Calculated properties

Co2Pt2Ni3 (C2/m); DFT-PBEsol; B0: 245 GPa
ZnGeSe3 (R-3); MACE-MPA-0 (machine-learned potential); Hill shear modulus: 9.09 GPa; isotropic Young's modulus in the Voigt–Reuss–Hill (VRH) scheme: 24.54 GPa; elastic stiffness coefficient c11: 90.41 GPa; elastic stiffness coefficient c12: 49.02 GPa; elastic stiffness coefficient c13: 8.49 GPa; elastic stiffness coefficient c33: 19.45 GPa
UCuAs2 (P4/nmm); DFT-r2SCAN; total magnetic moment per atom: 0.61 μB/atom; vs experiment: saturation moment per atom = 0.3175 μB (single crystal, magnetisation)
Pb4SnSe2Te3 (Imm2); WC (remark: doubtful: it includes the strain energy of another functional's geometry); enthalpy of formation: -0.45 eV per atom
PtGe6S2Se5 (C2/m), under an applied pressure of 2 GPa; DFT-PBEsol; calculated VBM–CBM gap: 0.00 eV
Sc3IrO6 (R-3); DFT-PBEsol (remark: doubtful); electron effective mass: 2.60 m_e
NaScTi2O6 (R3); SevenNet-l3i5+D3(BJ) (machine-learned potential); volume per atom: 11.0 A^3/atom
LaCuSb (P63/mmc); DFT-PBEsol; enthalpy of formation: -0.81 eV per atom
FePd3Au (Cmcm); EAM (force field); B0: 187 GPa
V3PbC (Cmcm), with the lattice vectors of V3GeC; DFT-PBEsol; DOS near EF (about ±0.2 eV): 0.697 states/eV per atom
Pu2C3-type Y2C3, -1% [110] uniaxial strain; DFT-PBEsol; DOS near EF (about ±0.4 eV): 0.339 states/eV per atom; strain energy: 0.327 meV atom⁻¹; σ_uniaxial (tensile > 0): -1.045 GPa
MoP2 (Cmc21); optB86b-vdW; DOS near EF (about ±0.2 eV): 0.174 states/eV per atom
L12 VPd3, +4.5% [001] uniaxial strain; MEAM (force field); strain energy: 10.15 meV atom⁻¹; σ_uniaxial (tensile > 0): 5.235 GPa
AgSn2Sb (Imma); DFT-r2SCAN; volume per atom: 26.3 A^3/atom
Mg4Te2I3Br (Cm); EV93; calculated lowest direct band-gap energy E_dir: 1.740 eV
C18H10Cl2O2S2 (P2_1/c); DFT (LDA); volume per atom: 10.0 A^3/atom; vs experiment: volume = 11.04 Å³/atom (130 K, diffraction)
V8FeCoZn2 (I4/mmm); DFT-PBEsol; elastic stiffness coefficient c44: 64.55 GPa; maximum spin magnetic moment on a single atom: 0.783 μB
Ba3ZrTi2O9 (Amm2), under an applied pressure of 12 GPa; DFT-r2SCAN; electron effective mass: 0.64 m_e
MoCo6Ti5 (Cmmm); r²SCAN+rVV10; DOS near EF (about ±0.4 eV): 0.560 states/eV per atom; DOS spin polarization near EF: 58.44 %; maximum spin magnetic moment on a single atom: 1.526 μB
Zr3Se (Cmcm); DFT-PBEsol; DOS near EF (about ±0.2 eV): 0.627 states/eV per atom; Hill shear modulus: 53.81 GPa; isotropic Young's modulus in the Voigt–Reuss–Hill (VRH) scheme: 140.8 GPa; isotropic Poisson ratio (VRH): 0.308; polycrystalline longitudinal sound velocity: 5.154 km/s; shear sound speed (polycrystalline): 2.716 km/s
Fe2Pt7 (P-31m); DFT (LDA); total magnetic moment per atom: 0.90 μB/atom
KNa4Cl5 (Immm); DFT-PBEsol; calculated lowest direct band-gap energy E_dir: 4.896 eV
PtTi (P2_13); DFT-r2SCAN; Hill shear modulus: 7.08 GPa; isotropic Young's modulus in the Voigt–Reuss–Hill (VRH) scheme: 20.94 GPa; elastic stiffness coefficient c11: 187.0 GPa; elastic stiffness coefficient c12: 162.0 GPa; elastic stiffness coefficient c44: 4.75 GPa; isotropic Poisson ratio (VRH): 0.479
NaCu3S2 (R-3m); DFT-PBEsol; calculated VBM–CBM gap: 0.00 eV
BaSr3Au4Pb4 (C2/m), with the lattice vectors of BaSr3Au4Sn4; DFT (LDA) (remark: doubtful: it relaxed to a cell whose proportions differ from the given one's by over 8%); DOS near EF (about ±0.4 eV): 0.484 states/eV per atom
RbIn2TiCl6 (R3); WC; DOS near EF (about ±0.2 eV): 0.675 states/eV per atom; DOS spin polarization near EF: 100 %; maximum spin magnetic moment on a single atom: 0.775 μB
Hf7Te (Fm-3m); DFT (LDA); calculated VBM–CBM gap: 0.00 eV
C4HClN2S2 (P2_1/c), under an applied pressure of 0.5 GPa; rVV10; volume per atom: 15.4 A^3/atom; vs experiment: C4HClN2S2 (P21/c) at ambient pressure: volume = 16.40 Å³/atom (100 K, diffraction)
CdZn7Te8 (P3m1); DFT-PBEsol; calculated lowest direct band-gap energy E_dir: 0.954 eV
Mo3Si4C7 (R3m), under an applied pressure of 5 GPa; DFT-PBEsol; calculated VBM–CBM gap: 0.00 eV
rock salt GaTe, +0.5% [110] uniaxial strain; LAK; calculated VBM–CBM gap: 0.00 eV; vs experiment: unstrained GaTe (monoclinic, C2/m): band gap = 1.7 eV
TlAgMnSnI6 (R3); LAK; total magnetic moment per atom: 0.50 μB/atom